Computed values

At the HSE12s level, SrCu$_4$Sn$_2$ (I4/mcm, No. 140) ((001) plane strained biaxially by +2.4%) shows a volume of 19.8 Å^3/atom.
According to MACE-MPA-0 (machine-learned potential), AuAg (P21/m) has a volume of 18.0 Å^3/atom.
According to DFT-PBEsol, ordered Ge$_{0.75}$Sn$_{0.25}$Se$_{0.5}$Te$_{0.5}$ (P4mm, No. 99) (uniaxial strain ε = +0.8% along [110]) has a volume of 25.4 Å^3/atom.
At the DFT (r2SCAN) level, YP (yttrium(III) phosphide) (Fm$\bar{3}$m, No. 225) shows a volume of 22.9 Å^3/atom. Measurements on it find a volume of 22.57 Å³/atom (diffraction).
At the MACE-MPA-0 (machine-learned potential) level, LuBiH$_2$O$_2$S$_2$ (Pm, No. 6) shows a volume of 16.4 Å^3/atom.
According to PET-OMat-S (machine-learned potential), Hf$_3$FeIr$_2$ (P4/mmm, No. 123) ((001) plane strained biaxially by +1.2%) has a volume of 17.2 Å^3/atom.
According to hybrid DFT (HSE06), RaBi2O6 (P-31m) has a volume of 18.0 Å^3/atom.
At the PET-MAD-S 1.6 (machine-learned potential) level, Mg4Sn3GeSb8 (P1) shows a volume of 33.9 Å^3/atom.